First-principles data

formula; space group; system; theory; result; measured
orthorhombic Li3AuS2; Ibam, no. 72; -; HSE06; cell volume per atom 17 Å3/atom; volume 17.04 Å³/atom (153 K, diffraction)
Nb2O2IBr3; P1; -; HSE06; calculated lowest direct bandgap 1.92 eV; -
tetragonal AgGaSiS4; I-4, no. 82; -; r2SCAN; "theoretical density 3.68 g/cm3; E_hull (compound itself excluded from the hull) 6 meV/atom; cohesive energy of the solid 3.85 eV atom⁻¹"; -
hexagonal AcMg2; P63/mmc, no. 194; -; PBEsol; "logarithmically averaged phonon energy ħω_log 7.7 meV; clean-limit London penetration depth 99 nm; ξ_clean 43 nm; relative width of the superconducting gap distribution on the Fermi surface 22 %; electron–phonon coupling constant times mean square phonon energy 120 meV²"; -
monoclinic Hg24Pb17Se11; Cm, no. 8; -; r2SCAN; "spin polarization of the current (negative for minority spin) 0.0 %; largest principal value of the plasma frequency tensor 4.04 eV; resistivity–mean free path product 38.9 10⁻¹⁶ Ω m²; ρ × λ (best axis) 25.8 10⁻¹⁶ Ω m²; rms electron velocity at the Fermi level 7.48 10⁵ m/s"; -
SiC; P63/mmc; -; r2SCAN+rVV10 with independent particles and HSE06's gap; "independent-particle electronic dielectric constant 7.22; difference in optical absorption threshold between polarizations 0.63 eV; theoretical maximum solar cell efficiency for a film 500 nm thick 24.0 %; α(589 nm) 10.15 per μm"; SiC (phase not stated): electronic permittivity 6.52 (300 K)
chalcopyrite cadmium tin phosphide; I-42d, no. 122; -; HSE06; "calculated lowest direct bandgap 1.17 eV; theoretical density 4.77 g/cm3; E_hull (compound itself excluded from the hull) -17 meV/atom"; band gap 1.17 eV (chalcopyrite), density 4.86 g/cm³ (chalcopyrite, from lattice constants)
tetragonal ThZrSn; P4/nmm, no. 129; -; r2SCAN; ΔEf -0.5 eV atom⁻¹; -
hexagonal PbNbS2; P63/mmc, no. 194; -; r2SCAN; ΔEf -1.1 eV atom⁻¹; -
tetragonal Pm2Pt4P3; I-4m2, no. 119; -; r2SCAN; ΔEf -1.2 eV atom⁻¹; -
tetragonal ZnBe2I4Br2; I-42d, no. 122; -; G₀W₀@r2SCAN (with r2SCAN's spin-orbit coupling added); "calculated lowest direct energy gap at the G0W0 level including spin–orbit interaction 5.46 eV; calculated ΔEg (direct minus fundamental, SOC-corrected G0W0) 0.00 eV"; -
orthorhombic tungsten oxytribromide; Immm, no. 71; -; r2SCAN; optical permittivity ε_opt 6.46; -
PaSe; P-6m2; -; r2SCAN; "largest site-resolved magnetic moment 0.94 Bohr magnetons; saturation magnetization 0.00 T; absolute spin polarisation at the Fermi level 0.0 %; energy advantage of parallel spin alignment over the best alternative arrangement -40.7 meV per magnetic atom"; -
cubic Th3CdC; Pm-3m, no. 221; -; r2SCAN; total magnetic moment per atom 0.0 μB/atom; -
tetragonal Th2Pd2P; I4/mmm, no. 139; -; r2SCAN+rVV10; "theoretical density 10.42 g/cm3; E_hull (compound itself excluded from the hull) 25 meV/atom; cohesive energy of the solid 6.24 eV atom⁻¹; density of states at the Fermi level 0.44 per eV per atom"; -
monoclinic barium tantalum oxynitride; Cc, no. 9; -; r2SCAN; "theoretical density 8.64 g/cm3; E_hull (compound itself excluded from the hull) -40 meV/atom; cohesive energy of the solid 6.75 eV atom⁻¹"; -
orthorhombic Sr2AuN; Cmcm, no. 63; -; r2SCAN; ΔEf -0.8 eV atom⁻¹; -
LaFeAsO; P4/nmm; -; r2SCAN; cell volume per atom 18 Å3/atom; volume 17.79 Å³/atom (diffraction)
rhombohedral Mg2GaNbO6; R3, no. 146; -; r2SCAN; "theoretical density 4.91 g/cm3; E_hull (compound itself excluded from the hull) 47 meV/atom; cohesive energy of the solid 5.70 eV atom⁻¹"; -
Cs2NaSbCl6 double perovskite; Fm-3m; -; LDA; "absorption length at 30.4 nm (TDDFT) 135.0 nm; absorption length at 58.4 nm (TDDFT) 15.3 nm; reflectance at a wavelength of 30.4 nm from time-dependent density functional theory 0.26 %; reflectance at a wavelength of 58.4 nm from time-dependent density functional theory 6.6 %; attenuation length at λ = 30.4 nm normalized to its value at λ = 58.4 nm 8.8"; -
triclinic rubidium niobate; -; -; r2SCAN; ΔEf -2.7 eV atom⁻¹; -
orthorhombic BaHgTeSe; Cmc21, no. 36; -; HSE06; calculated bandgap 1.4 eV; -
cubic tricesium hexafluoroaluminate; Fm-3m, no. 225; -; HSE06; total magnetic moment per atom 0.0 μB/atom; -
rhombohedral Na4HgAs2; R-3m, no. 166; -; r2SCAN, of the electrons alone, at long wavelengths; "n_max − n_min 0.687; refractive index 2.417"; -
rhombohedral YbMg(CO3)2; R-3, no. 148; compare: mixture; PBEsol against the same mixture; PBEsol energy relative to the mixture of competing phases -14 meV/atom; -
rhombohedral PtTe; R-3m, no. 166; -; optB86b-vdW; "theoretical density 11.57 g/cm3; E_hull (compound itself excluded from the hull) 0 meV/atom; density of states at the Fermi level 0.51 per eV per atom"; -
orthorhombic zinc cyanamide; Cmc21, no. 36; temperature: 300; Boltzmann equation in r2SCAN; orientation-averaged phonon thermal conductivity at 300 K from r²SCAN Boltzmann transport calculations 12.14 W/mK; -
krutaite (copper diselenide); -; -; isotropic Eliashberg theory in r2SCAN; r2SCAN-based critical temperature within the isotropic Migdal–Eliashberg formalism 2.0 K; superconducting temperature 2.4 K (by resistivity and specific heat, on a single crystal)
tetragonal ThSbTe; P4/nmm, no. 129; -; PBEsol; 300 K nanowire resistivity for a square cross section 8 nm on a side 33.6 μΩ·cm; -
monoclinic Li4CaSn4Te7; P21/m, no. 11; -; r2SCAN+rVV10 with independent particles and HSE06's gap; "independent-particle electronic dielectric constant 18.00; difference in optical absorption threshold between polarizations 0.21 eV; theoretical maximum solar cell efficiency for a film 30 nm thick 15.4 %; α(589 nm) 62.36 per μm"; -
InGaSi2S2; P21/m; -; HSE06; "calculated lowest direct bandgap 1.94 eV; theoretical density 3.46 g/cm3"; -
hexagonal LiZnGa; P-6m2, no. 187; -; r2SCAN; total magnetic moment per atom 0.0 μB/atom; -